First-principles data

DFT (PBE) gives GeSn2N4 [P2_1/m, monoclinic] (+2% equibiaxial strain in (001)) a V/N of 15.9 Å³/atom. PET-OMat-S (machine-learned potential) gives Ba2CaSi6 [P-3m1, trigonal] a V/N of 24.2 Å³/atom. As measured, unstrained BaTiO3 (P4mm) has a volume of 12.81 Å³/atom (298 K, diffraction). MACE-MPA-0 (machine-learned potential) predicts that tetragonal perovskite BaTiO3 (-1% equibiaxial strain in (100)) has a V/N of 13.3 Å³/atom. When unstrained NbN (P63/mmc) is measured, the volume is 10.55 Å³/atom (diffraction). DFT (PBEsol) predicts that anti-NiAs-type NbN (uniaxial strain ∥ [0001]: +1%) has a V/N of 10.5 Å³/atom. DFT (PBE) gives EuNi2Ge2 [I4/mmm, tetragonal] a V/N of 17.2 Å³/atom. As measured, GaN (P63mc) has a volume of 11.52 Å³/atom (diffraction). LAK predicts that zincblende GaN has a V/N of 11.8 Å³/atom. MACE-MPA-0 (machine-learned potential) gives Pb2HfTiO6 [Pmm2, orthorhombic] (uniaxial strain ∥ [010]: +0.75%) a V/N of 14.0 Å³/atom. Measurements on PtSn (P63/mmc) find a volume of 19.91 Å³/atom (diffraction). r2SCAN meta-GGA gives NiAs-type PtSn a V/N of 20.2 Å³/atom. MACE-MPA-0 (machine-learned potential) gives HfCrC2 [P4/mmm] (remark: not the ground state) a V/N of 10.6 Å³/atom. DFT (PBEsol) gives AsGa2AlN4 [P-42m] a V/N of 12.1 Å³/atom. SevenNet-l3i5 (machine-learned potential) gives SnWO5 [Pmn21] (at 3 GPa) a V/N of 14.4 Å³/atom. PET-OMAD-S (machine-learned potential) predicts that ScTaGa2As2 [F222, orthorhombic] has a V/N of 16.6 Å³/atom.